Calculated properties

| crystal | space group | method | result | experiment |
|---|---|---|---|---|
| monoclinic HfTh2ZnP2N8 | #5 | DFT (PBEsol) | mean atomic volume 12.2 A^3/atom | - |
| monoclinic beryllium tetrafluoroborate | #9 | DD-r2SCANH | calculated band gap 15.89 eV | - |
| trigonal OsULiO6 | #149 | r2SCAN meta-GGA | ρ 8.57 g cm⁻³; E_compound − E_competing phases 35 meV/atom; cohesive energy 5.84 eV atom⁻¹ | - |
| NaNiN | P42/mmc | r2SCAN+rVV10 | total magnetic moment per atom 0.00 μB/atom | - |
| GaOCl | Pca21 | HSE06+D3 | mean atomic volume 19.6 A^3/atom | - |
| KBa2Hf2SbO9 | P-3m1 | r2SCAN meta-GGA | total magnetic moment per atom 0.00 μB/atom | - |
| defect chalcopyrite cadmium aluminum selenide | #82 | HSEsol | calculated band gap 3.07 eV | band gap 3.08 eV (13 K, optical energy gap) |
| orthorhombic Mn2OCl2 | #43 | r2SCAN meta-GGA | calculated band gap 2.30 eV | - |